DFT results

* KNaPbHgCl$_6$ (R3, #146): DFT-r2SCAN average high-frequency dielectric constant 3.488, static refractive index n(0) averaged over directions 1.868
* SrGeF$_6$ (Fm-3m, #225): DFT-r2SCAN volume 18.6 Å³/atom
* Ba$_2$Sr$_2$AsSbI$_2$ (P2/m, #10): DFT-r2SCAN volume 41.7 Å³/atom
* CaYPt$_2$ (P4/mmm, #123): DFT (LDA) wavenumber of the lowest-lying optical phonon at the Brillouin zone centre (negative if imaginary) 78.59 cm^-1
* Tl2CdPbBr6 (R3): DFT-r2SCAN density ρ 5.660 g/cm³, mean NN distance 2.915 Å, cell parameter a 7.928 Å, cell length c 19.53 Å, average Cd-site bond length (6 nearest neighbors) 2.786 Å
* W4Ag (I4/m): DFT-r2SCAN (remark: doubtful: the average over energy may be far from the value at the Fermi level itself, and can even change the other way) density of states within about 0.2 eV of the Fermi energy 0.715 states/eV per atom
* CoV (Pm-3m): r²SCAN+rVV10 formation energy -0.17 eV/atom
* BaSnSeO$_6$ (P312, #149): r²SCAN+D3(BJ) wavenumber of the lowest-lying optical phonon at the Brillouin zone centre (negative if imaginary) 98.03 cm^-1, average high-frequency dielectric constant 3.356, static refractive index n(0) averaged over directions 1.832, linear birefringence (e-ray index minus o-ray index) -0.129
* SrBrCl (F-43m, #216): DFT-r2SCAN modulus of rigidity (Hill average) 10.70 GPa, Hill-averaged Young's modulus 29.07 GPa, highest Γ-point phonon frequency of the simulation cell 168.5 cm^-1, formation energy referenced to the Fm-3m phases of SrCl$_2$ and SrBr$_2$ 16.23 meV per atom, ν (Hill average) 0.358, polycrystalline longitudinal elastic wave velocity v$_l$ 3.671 km s⁻¹
* Sc$_2$N (P6$_3$mc, #186): PET-MAD-S 1.6 (machine-learned potential) volume 15.9 Å³/atom
* VPbO$_2$ (R-3m, #166): r²SCAN+rVV10 computed band gap 0.00 eV
* Mg3CdSSeTe2 (Cm), at 4 GPa: DFT (LDA) volume 26.5 Å³/atom
* SrZnO$_2$ (Pnma, #62), 8 GPa: HSE06+BSE index of refraction at 589 nm (excitons included) 2.060
* ScAl$_2$CNO (R-3m, #166), -1.5% uniaxial strain parallel to [11-20]: DFT-r2SCAN (remark: without LO-TO splitting) maximum zone-center phonon frequency (no LO-TO splitting) 771 cm^-1
* Cs$_2$HgPbSe$_4$ (I-4, #82): DFT (LDA) stiffness matrix element C44 5.55 GPa
* InWN3 (P21/m): PET-MAD-S 1.6 (machine-learned potential) wavenumber of the lowest-lying optical phonon at the Brillouin zone centre (negative if imaginary) 49.79 cm^-1
* InGa$_2$B$_2$P$_5$ (R3m, #160): PET-MAD-S 1.6 (machine-learned potential) formation energy -0.15 eV/atom
* BaGa$_2$Te$_4$ (Cccm, #66): r²SCAN+D4 formation energy -0.93 eV/atom
* TlCdCsF4 (No. 107), in the unit cell of CsMgTlF4: DFT-HSE06 wavenumber of the lowest-lying optical phonon at the Brillouin zone centre (negative if imaginary) -33.33 cm^-1
* KLaIn$_2$Br$_6$ (R3, #146): PET-OMat-S (machine-learned potential) stiffness matrix element C44 4.01 GPa, ν (Hill average) 0.370, polycrystalline longitudinal elastic wave velocity v$_l$ 2.082 km s⁻¹, polycrystalline transverse sound velocity 0.944 km s⁻¹, Debye temperature from elastic wave velocities 91.29 K
* LiAlSe2 (R-3m): DFT-HSE06 computed band gap 2.32 eV [experimental value: LiAlSe2 (Pna21): band gap 3.6 eV (powder, optical band gap)]
* HfNbTa2Ge2 (Cmcm), at 2.5 GPa: BEEF-vdW density of states within about 0.4 eV of the Fermi energy 0.478 states/eV per atom
* IrCu$_3$ (Pmmm, #47): OFR2 formation energy 0.12 eV/atom
* Pd7Cu (Fm-3m): WC (remark: doubtful) density of states within about 0.2 eV of the Fermi energy 1.514 states/eV per atom